First-principles data

1. K2PbO3 (Cmc2_1): r2SCAN+rVV10+SOC mean atomic volume 18 A^3/atom; vs experiment: K2PbO3 (P63/mcm): volume = 15.87 Å³/atom (diffraction)
2. TiCuAl2 (P4/mmm): r2SCAN mean atomic volume 14 A^3/atom
3. Y3BiO (Pm-3m): MS-B86bl mean atomic volume 22 A^3/atom
4. ZrMoNbN3 (P3m1): vdW-DF3-opt1 mean atomic volume 11 A^3/atom
5. Cu2HgPbSe4 (I-42m): HISS mean atomic volume 25 A^3/atom
6. AlHCl (I4/mmm): r2SCAN mean atomic volume 27 A^3/atom
7. montroydite (HgO), biaxial ε_∥ = -2%, (001) plane: HSE06+D3 mean atomic volume 17 A^3/atom; vs experiment: unstrained HgO (Pnma): volume = 16.07 Å³/atom (diffraction)
8. Ga3BN2P2 (P-4m2): r2SCAN mean atomic volume 13 A^3/atom
9. HfPdGe (P6_3mc): LDA mean atomic volume 17 A^3/atom
10. Rb2CuAuC4 (Pmmm), at 0.5 GPa: r2SCAN mean atomic volume 25 A^3/atom
11. TiV3 (Fm-3m): PBEsol mean atomic volume 14 A^3/atom
12. CaNiSi2 (R-3m): optB86b-vdW mean atomic volume 17 A^3/atom
13. Ta3Nb5Mo4 (I4/mmm): SevenNet-l3i5 (machine-learned potential) mean atomic volume 17 A^3/atom
14. MoO3 (Pbcm): r2SCAN mean atomic volume 14 A^3/atom; vs experiment: MoO3 (Pnma): volume = 12.69 Å³/atom (diffraction)
15. Ca2FeCo3Si2P2 (C2): optB88-vdW mean atomic volume 15 A^3/atom
16. GeSe (I4/m): r2SCAN+rVV10 mean atomic volume 28 A^3/atom; vs experiment: GeSe (Pnma): volume = 22.57 Å³/atom (diffraction)
17. Cd4SSe2Te (P-4m2): PBEsol mean atomic volume 29 A^3/atom
18. Sc2O2S (P-3m1), biaxial ε_∥ = +3%, (0001) plane: WC mean atomic volume 14 A^3/atom; vs experiment: unstrained Sc2O2S (P63/mmc): volume = 13.43 Å³/atom (diffraction)
19. CdZnAl4O8 (F-43m): PBEsol mean atomic volume 10 A^3/atom
20. TiWGe2Si2 (F222): r2SCAN mean atomic volume 15 A^3/atom
21. NaCl-type LaO, biaxial ε_∥ = +3%, (001) plane: TM mean atomic volume 18 A^3/atom
22. Mg6GeO8 (Fm-3m), biaxial ε_∥ = -4.5%, (001) plane: PBEsol mean atomic volume 9 A^3/atom
23. Pb4MgS3Se2 (I4mm): PBEsol mean atomic volume 25 A^3/atom
24. AcCuTeO6 (P312): HSE06 mean atomic volume 14 A^3/atom